Calculated properties

kesterite copper zinc germanium sulfide, uniaxially strained by -3% along [110] by TASK -> photon energy at which the absorption coefficient reaches 10 μm⁻¹ 2.118 eV, 589 nm reflectivity 27.98 %, refractive index at a wavelength of 589 nm 3.180, extinction coefficient k at 589 nm 0.438, refractive index at a wavelength of 193 nm 2.424, extinction coefficient k at 193 nm 1.162; vs measured: unstrained Cu2ZnGeS4 (I-4): refractive index = 2.65 (at 886 nm, variable-angle spectroscopic ellipsometry)
Bi2ScS4Cl in C2/m by PBEsol -> directionally averaged hole effective mass (harmonic mean) 0.624 m₀, G_Hill 31.94 GPa, Young's modulus (Voigt–Reuss–Hill average) 79.84 GPa, Poisson's ratio ν_H in the Hill approximation 0.250, polycrystalline longitudinal elastic wave velocity v_l 4.044 km s⁻¹
NbCo2Al6 in Fmmm by PBEsol -> calculated bandgap 0.00 eV
Co3Zr in Pm-3m, in the ZrIr3 lattice by PBEsol -> C12 54.97 GPa, C44 51.07 GPa, largest on-site spin moment 1.106 Bohr magnetons, Poisson's ratio ν_H in the Hill approximation 0.275, polycrystalline longitudinal elastic wave velocity v_l 4.067 km s⁻¹, isotropic aggregate V_S 2.267 km s⁻¹
CuNi5Zn2 in I4/mmm by r2SCAN -> theoretical density 9.102 g/cc, mean nearest-neighbour (NN) spacing 2.493 Å, a-axis lattice constant 5.063 Å, unit-cell parameter c 6.942 Å, mean distance d_avg of the 12 nearest atoms from the Zn site 2.506 Å
Pt2Sn4Zn in R-3m by PET-OMAD-S (machine-learned potential) -> incompressibility 91 GPa
CF5NS2 in P-1, under biaxial strain of -1% in the (100) plane by HSE06+D3 -> calculated smallest direct gap 4.821 eV
ordered AgGaS1.5Te0.25Se0.25 in P1 by PET-MAD-S 1.6 (machine-learned potential) -> incompressibility 54 GPa
C2F3N in P21/c, under an applied pressure of 1.5 GPa by r²SCAN+D3(BJ) (remark: doubtful) -> electron band mass 2.99 m₀
CrPd8 in I4/mmm, ferromagnetic by PBEsol -> volume per atom 14.3 Å³/atom
rhombohedral tungsten disulfide by revTPSS -> calculated smallest direct gap 1.849 eV; vs measured: smallest direct gap = 2.06 eV (3R, 77 K, A exciton transition energy, exciton binding not added)
FeHf5Mo4 in P4/mmm by SevenNet-l3i5 (machine-learned potential) -> lowest optical phonon frequency at Γ (imaginary shown as negative) 28.40 cm⁻¹